Computed values

Kr (Im-3m) by LDA (VWN) (remark: doubtful) => hole mass (harmonic mean over directions) 2.719 m_e
CrRh$_{2}$Zr (Pmmm, orthorhombic) by DFT-r2SCAN => density 9.227 g/cm³, mean distance to the nearest neighbour 2.743 Å, lattice constant a 3.570 Å, lattice constant b 4.165 Å, lattice constant c 4.224 Å, mean distance from the Cr site to its 12 nearest neighbours 2.825 Å
AsAuS (Pca2$_{1}$, orthorhombic), under biaxial strain of +3% in the (001) plane by HSE06+D3 => volume 23 Å³/atom
Ge$_{4}$NiZr (P4/mmm, tetragonal) by PET-OMat-S (machine-learned potential) => formation energy -0.2 eV/atom
Mo$_{6}$Nb$_{5}$Ta (Immm, orthorhombic), under biaxial strain of +3% in the (100) plane by DFT-r2SCAN => volume 17 Å³/atom
orthorhombic palladium monosilicide, at 3 GPa by DFT-r2SCAN => longest distance from Pd to its first shell of neighbours 2.890 Å, change in volume -1.743 %
C$_{2}$Ga$_{13}$ (R-3m, rhombohedral) by DFT-r2SCAN => volume 19 Å³/atom
Al$_{2}$HfNi$_{4}$Sc (P-6m2, hexagonal) by DFT-PBEsol => density of states within about 0.2 eV of the Fermi level 0.733 states/eV per atom, shear modulus (Hill average) 57.90 GPa, Young's modulus (Hill average) 153.7 GPa, elastic constant C11 236.7 GPa, elastic constant C12 117.6 GPa, elastic constant C13 103.2 GPa
SrWO3 (Pm-3m) by SevenNet-0 (machine-learned potential) => volume 14 Å³/atom
Fr3CuAg2P2 (C2/m) by PET-MAD-S 1.6 (machine-learned potential) => shear modulus (Hill average) 8.02 GPa, Young's modulus (Hill average) 21.75 GPa, Poisson's ratio (Hill average) 0.356, longitudinal speed of sound in a polycrystal 2.353 km/s, transverse speed of sound in a polycrystal 1.113 km/s, elastic Debye temperature 117.0 K
Be$_{3}$S$_{3}$TeZn (Pm, monoclinic) by DFT-r2SCAN => hole mass (harmonic mean over directions) 0.350 m_e, median energy of the optical transitions 6.771 eV
IrMoScTa (F-43m, cubic), in the TiTaMoIr lattice by r²SCAN+SOC => density of states within about 0.2 eV of the Fermi level 0.843 states/eV per atom
HgSeSn$_{2}$Te$_{2}$ (Imm2, orthorhombic) by PET-MAD-S 1.6 (machine-learned potential) (remark: without LO-TO splitting) => highest zone-center phonon 118 cm-1
Cd$_{3}$S$_{4}$Se$_{4}$Zn$_{5}$ (P3m1, trigonal) by DFT-HSE06 => computed smallest direct gap 1.785 eV
V6GaRh (Pm-3) by SCAN => computed band gap 0.0 eV
Cu$_{2}$EuSi$_{2}$ (I4/mmm, tetragonal) by PBEsol+SOC => density of states within about 0.2 eV of the Fermi level 1.259 states/eV per atom, largest spin moment on one atom 6.333 μB, largest orbital moment on one atom, in size 0.574 μB
B3AlN4 (Amm2) by DFT (LDA) => volume 7 Å³/atom
BrCl$_{2}$IMn$_{2}$ (Cm, monoclinic), moments aligned ↑↑↓ by B3PW91 => magnetic moment 0.6 μB/atom
Cu$_{3}$Ti$_{2}$ (Cmcm, orthorhombic) by MACE-MPA-0 (machine-learned potential) => bulk modulus 123 GPa
SSe$_{5}$Sn$_{2}$V (P3m1, trigonal) by r²SCAN+D3(BJ) => volume 24 Å³/atom
Ag$_{2}$Cr$_{3}$NbS$_{8}$ (R-3m, rhombohedral), moments aligned ↑↑↓ by PBEsol+SOC => magnetic moment 0.2 μB/atom
Al$_{3}$PdSr (I4mm, tetragonal) by r²SCAN+rVV10+SOC => density of states within about 0.2 eV of the Fermi level 0.410 states/eV per atom
Mg$_{2}$Se$_{4}$Sn (Fd-3m, cubic) by PET-OMAD-S+D3(BJ) (machine-learned potential) => formation energy -0.8 eV/atom
AsTe (Fm-3m, cubic), uniaxial [001] strain of +0.5% by PBEsol+SOC => volume 25 Å³/atom
Pb3SiO (Pm-3m) by MACE-MPA-0 (machine-learned potential) => formation energy -0.1 eV/atom
AlCo$_{6}$Ga$_{2}$ (C2/m, monoclinic) by DFT-r2SCAN => magnetic moment 1.1 μB/atom
K2PdF6 (Fm-3m) by PET-MAD-S 1.6 (machine-learned potential) => lowest optical phonon at the zone centre (negative if imaginary) 45.56 cm⁻¹
ScV2 (P6/mmm), +2% biaxial strain in the (0001) plane by optPBE-vdW => volume 17 Å³/atom
Ga$_{2}$PSb (P3m1, trigonal) by HISS => volume 24 Å³/atom
CSe2 (Pa-3), at 0.5 GPa by DFT-HSE06 => electron effective mass 1.52 m_e
K$_{4}$CdCl$_{6}$ (tetrapotassium cadmium hexachloride) (R-3c, rhombohedral), under biaxial strain of +3% in the (0001) plane by DFT-HSE06 => volume 31 Å³/atom [lab value: unstrained K4CdCl6 (R-3c): volume = 28.41 Å³/atom (diffraction)]
Ag$_{3}$HfNaS$_{4}$ (P-42m, tetragonal) by DFT-PBEsol => computed band gap 1.2 eV